Formula; Symmetry; Case; Theory; Remark; Result; expt.
Ta3NiGe2Si2; Pmm2; -; r2SCAN meta-GGA; -; volume 15.5 Å³/atom; -
Cs3AgGe4; Pmmn; -; DFT-LDA; doubtful: it includes the strain energy of another functional's geometry; formation energy -0.23 eV/atom; -
tetragonal In7Ir2Ca; I4/mmm; -; PET-OMat-S (machine-learned potential); -; volume 23.5 Å³/atom; -
trigonal Zn4Pb4Se7Te; P3m1; -; vdW-DF3-opt1; doubtful: it includes the strain energy of another functional's geometry; formation energy -0.42 eV/atom; -
monoclinic Mg3Cd3TeS3Se2; Cm; -; GGA-PBEsol; -; volume 26.3 Å³/atom; -
trigonal Mo4V2Ta3; P-3m1; -; HSE06 hybrid DFT; -; theoretical band gap 0.00 eV; -
rhombohedral CIN; R3m; at 2 GPa; DD-RSH-CAM; -; theoretical band gap 6.77 eV; -
monoclinic silicon; C2/m; +3.6% biaxial strain in the (010) plane; PET-MAD-S 1.6 (machine-learned potential); -; volume 22.2 Å³/atom; unstrained Si (Fd-3m): volume 20.02 Å³/atom (diffraction)